When Ba2TiO4 (P21/c) is measured, the volume is 17.61 Å³/atom (diffraction).
Q: What does HSEsol give for Ba2TiO4 [P21/c]?
A: The volume is 17.2 Å³ per atom.

In experiments on ThS (Fm-3m), the volume is 22.93 Å³/atom (diffraction).
Task: estimate the DFT (LDA) result for ThS [Fm-3m].
Answer: volume 22.3 Å³ per atom

When Mo2S3 (P21/m) is measured, the volume is 16.48 Å³/atom (diffraction).
Task: estimate the DFT (PBE) result for Mo2S3 [P21/m].
Answer: volume 16.7 Å³ per atom

As measured, NbO2 (I41/a) has a volume of 11.59 Å³/atom (diffraction).
Q: What does DFT (r2SCAN) give for alpha-NbO2?
A: The volume is 11.8 Å³ per atom.

Measurements on IrCaO3 (Cmcm) find a volume of 11.30 Å³/atom (100 K, diffraction).
Task: estimate the DFT (PBE) result for post-perovskite IrCaO3.
Answer: volume 11.6 Å³ per atom

Experimentally, WZnO4 (P2/c) has a volume of 11.03 Å³/atom (diffraction).
Task: estimate the PBE+D3 result for WZnO4 [P2/c].
Answer: volume 11.1 Å³ per atom

Q: What does BLYP give for AlNiY [P-62m]?
A: The volume is 18.9 Å³ per atom.

In the lab, MoBaO4 (I41/a) shows a volume of 16.67 Å³/atom (298 K, diffraction).
Task: estimate the AM05 result for tetragonal MoBaO4.
Answer: volume 16.7 Å³ per atom

Task: estimate the PET-MAD (a learned potential that was trained on r2SCAN), at its own relaxed structure and not DFT's result for Heusler SnZrPd2.
Answer: volume 17.9 Å³ per atom

Measurements on SmBiW2O9 (Pnma) find a volume of 14.09 Å³/atom (293 K, diffraction).
Q: What does revPBE+D3 give for SmBiW2O9 [Pnma]?
A: The volume is 14.3 Å³ per atom.

In the lab, YPO4 (I41/amd) shows a volume of 11.90 Å³/atom (diffraction).
Task: estimate the LAK result for xenotime YPO4.
Answer: volume 12.1 Å³ per atom

Experiment gives SrCN2 (R-3m) a volume of 17.12 Å³/atom (293 K, diffraction).
Q: What does rev-vdW-DF2 give for β-SrCN2?
A: The volume is 17.1 Å³ per atom.

When Al2MgO4 (Fd-3m) is measured, the volume is 9.45 Å³/atom (diffraction).
Q: What does RPBE give for Al2MgO4 spinel?
A: The volume is 10.0 Å³ per atom.

As measured, CrK2O4 (Pnma) has a volume of 16.84 Å³/atom (diffraction).
Task: estimate the revPBE result for β-CrK2O4 (remark: it relaxed far from the starting structure).
Answer: volume 20.1 Å³ per atom

Q: What does HSE06+D3 give for Au2Sc [I4/mmm]?
A: The volume is 17.4 Å³ per atom.

Experiment gives Bi2Ge3O9 (P63/m) a volume of 14.86 Å³/atom (diffraction).
Q: What does MS2 give for Bi2Ge3O9 [P63/m]?
A: The volume is 15.0 Å³ per atom.

Experiment gives SiP (Cmc21) a volume of 20.64 Å³/atom (293 K, diffraction).
Task: estimate the r2SCAN-L result for o-SiP.
Answer: volume 21.6 Å³ per atom

Experimentally, SnPdHf (F-43m) has a volume of 20.83 Å³/atom (diffraction).
Q: What does PET-OMATPES (a learned potential that was trained on r2SCAN), at its own relaxed structure and not DFT's give for half-Heusler SnPdHf?
A: The volume is 21.0 Å³ per atom.

In the lab, K2Si4O9 (P63/m) shows a volume of 12.00 Å³/atom (diffraction).
Task: estimate the PET-OMat (a learned potential that was trained on PBE), at its own relaxed structure and not DFT's result for Si-wadeite (K2Si4O9).
Answer: volume 12.5 Å³ per atom

Experimentally, TlBr (Pm-3m) has a volume of 31.52 Å³/atom (diffraction).
Task: estimate the vdW-DF2 result for B2 TlBr.
Answer: volume 35.8 Å³ per atom

In experiments on Au3Ba4Ge20 (Pm-3n), the volume is 23.32 Å³/atom (diffraction).
Task: estimate the r2SCAN+D3 result for Au3Ba4Ge20 [Pm-3n].
Answer: volume 23.2 Å³ per atom

Experimentally, CrCuO2 (R-3m) has a volume of 10.91 Å³/atom (diffraction).
Q: What does B3LYP give for CrCuO2 [R-3m]?
A: The volume is 11.3 Å³ per atom.

When As2O5 (P212121) is measured, the volume is 12.07 Å³/atom (diffraction).
Q: What does vdW-DF-cx give for As2O5 [P212121]?
A: The volume is 12.3 Å³ per atom.

Experiment gives InAgSe2 (I-42d) a volume of 27.27 Å³/atom (diffraction).
Task: estimate the DFT (r2SCAN) result for tetragonal InAgSe2.
Answer: volume 28.1 Å³ per atom

In the lab, CrPbO4 (P21/c) shows a volume of 14.62 Å³/atom (diffraction).
Task: estimate the r2SCAN, at 300 K with vibrations result for monoclinic CrPbO4.
Answer: volume 15.0 Å³ per atom

In experiments on In2BP3O12 (P63/m), the volume is 12.42 Å³/atom (293 K, diffraction).
Q: What does BLYP give for In2BP3O12 [P63/m]?
A: The volume is 13.6 Å³ per atom.

In the lab, HgCl2 (Pnma) shows a volume of 27.37 Å³/atom (diffraction).
Q: What does PET-OMat (a learned potential that was trained on PBE), at its own relaxed structure and not DFT's give for HgCl2 [Pnma]?
A: The volume is 33.5 Å³ per atom.

In experiments on Na2SiO3 (Cmc21), the volume is 12.58 Å³/atom (diffraction).
Task: estimate the vdW-DF3-opt2 result for Na2SiO3 [Cmc21].
Answer: volume 12.9 Å³ per atom

When Sn5Cu6 (C2/c) is measured, the volume is 17.78 Å³/atom (diffraction).
Q: What does B3LYP give for monoclinic Sn5Cu6?
A: The volume is 19.2 Å³ per atom.

In experiments on VOCl (Pmmn), the volume is 16.44 Å³/atom (diffraction).
Q: What does B3LYP give for VOCl [Pmmn] (remark: it relaxed far from the starting structure)?
A: The volume is 26.3 Å³ per atom.

Experiment gives Rh3Sc (Pm-3m) a volume of 14.81 Å³/atom (diffraction).
Task: estimate the optB88-vdW result for L12 Rh3Sc.
Answer: volume 15.1 Å³ per atom

Experimentally, Sc3In (P63/mmc) has a volume of 23.13 Å³/atom (diffraction).
Task: estimate the rVV10 result for hexagonal Sc3In [P63/mmc].
Answer: volume 23.2 Å³ per atom